DFT results

DFT (r2SCAN) gives Ta2MoO8 (Cmm2) ((100) plane strained biaxially by +2.4%, remaining dimensions unchanged) a computed smallest direct gap of 1.792 eV.
vdW-DF3-opt2 predicts that Cd4SSeTe2 (I-42m) has a computed smallest direct gap of 0.310 eV.
DSH gives Mg3CdZn2Te6 (Cm) a computed smallest direct gap of 2.809 eV.
OFR2 gives Ca2ZrPdO6 (Fm-3m) (same cell size and shape as Ba2ZrPdO6) a computed smallest direct gap of 1.285 eV.
DFT-LDA predicts that Ba2AlGaSn2H2 (P3m1) has a computed smallest direct gap of 0.374 eV.
HLE16 gives Na4Li4HfTiO8 (P-1) a computed smallest direct gap of 2.675 eV.
HISS predicts that C22H14N2 (P2_1/c) (at 1.5 GPa) has a computed smallest direct gap of 2.908 eV.
DFT (PBEsol) predicts that monoclinic ScOF (P21/c) (-1% biaxial strain in the (001) plane) has a computed smallest direct gap of 4.714 eV.
vdW-DF-cx gives SbGaO2Se (P4mm) a computed smallest direct gap of 1.537 eV.
DD-RSH-CAM gives alpha-carbon monoxide (at 0.5 GPa) a computed smallest direct gap of 12.51 eV.
r²SCANh gives LiTaO3 (R-3c) a computed smallest direct gap of 4.629 eV. As measured, LiTaO3 (R3c) has a smallest direct gap of 4.9 eV (298 K).
MVS predicts that Li4Sr4Bi3Sb (I4mm) has a computed smallest direct gap of 1.400 eV.
hybrid DFT (HSE06) predicts that LiYRhSb (F-43m) has a computed smallest direct gap of 1.337 eV and a harmonic mean of the directional hole effective masses of 0.240 m_0.
hybrid DFT (HSE06) gives actinium sesquioxide (Ac2O3) (P-3m1) ((0001) plane strained biaxially by -3%, remaining dimensions unchanged) a computed smallest direct gap of 5.297 eV, a harmonic mean of the directional hole effective masses of 1.032 m_0, an E_strain of 34.56 meV per atom and a ⟨σ∥⟩ (tension positive) of -10.73 GPa.
HSE12s gives Cu2Al4AsPSe4 (C222) a computed smallest direct gap of 2.064 eV.
TASK predicts that Au2N2C2SO (Pm) (on the lattice of Ag2N2C2SO) has a computed smallest direct gap of 2.886 eV.
hybrid DFT (HSE06) predicts that ordered Zr0.75Ti0.25O2 (P-43m) has a computed smallest direct gap of 5.214 eV.
HSE06+D3 predicts that Bi4As2Se3 (P-3m1) (+0.75% uniaxial strain along [1-100]) has a computed smallest direct gap of 0.730 eV, an E_strain of 0.389 meV per atom and a longitudinal stress in uniaxial tension (+) or compression (−) of 0.603 GPa.
hybrid DFT (HSE06) gives Ba4CaO5 (I4/m) a computed smallest direct gap of 3.548 eV.
HSE06+D3(BJ) predicts that C6Br6 (P2_1/c) has a computed smallest direct gap of 3.346 eV and a harmonic mean of the directional hole effective masses of 1.313 m_0.
hybrid DFT (HSE06) predicts that Cd2Zn4S2TeSe3 (Cm) (under uniaxial strain of +2% in the [001] direction, other dimensions fixed) has a computed smallest direct gap of 1.651 eV, an E_strain of 2.530 meV per atom and a longitudinal stress in uniaxial tension (+) or compression (−) of 1.864 GPa.
MS2 predicts that ordered GeS0.5Se0.5 (Pmn2_1) has a computed smallest direct gap of 1.221 eV. Experiment gives GeS0.5Se0.5 (alloy, Pnma) a smallest direct gap of 1.38 eV (polarised absorption and photoreflectance).
GW (G₀W₀@HSE06) gives trisilver arsenate (Ag3AsO4) (R3c) (-1% [11-20] uniaxial strain) a computed smallest direct gap of 1.925 eV. As measured, Ag3AsO4 (P-43n) has an optical gap of 1.55 eV (from a Tauc plot for direct transitions, at an unstated temperature, by diffuse reflectance, on a powder).
DFT (PBEsol) predicts that WInO4 (P-3m1) has a computed smallest direct gap of 3.601 eV.
DFT (PBEsol) predicts that Pb2HgTe2Cl2 (C2/m) has a computed smallest direct gap of 1.138 eV.
DD-RSH-CAM predicts that Lu6TeO12 (R-3) has a computed smallest direct gap of 6.056 eV.
DD-r²SCANH gives InAlO3 (R3c) (-1% (0001) biaxial strain) a computed smallest direct gap of 5.501 eV.
hybrid DFT (HSE06) predicts that Be2CuScTe4 (I-42m) has a computed smallest direct gap of 2.287 eV, a Hill shear modulus of 19.60 GPa, a polycrystalline Young's modulus (Hill) of 52.25 GPa, an elastic stiffness coefficient c11 of 66.71 GPa, an elastic stiffness coefficient c12 of 39.28 GPa and an elastic stiffness coefficient c13 of 43.51 GPa.
RS-DDH gives CuAlC4N4 (P-43m) a computed smallest direct gap of 6.096 eV.
M08-SO predicts that Ba2HgAs2 (Cmc2_1) has a computed smallest direct gap of 1.750 eV.
B3LYP gives KAu2P (I-42d) (-1.5% biaxial strain in the (001) plane) a computed smallest direct gap of 1.778 eV.
HSE06+D3(BJ) gives Hf3PtSe8 (P-3m1) (-4.5% (0001) biaxial strain) a computed smallest direct gap of 1.723 eV.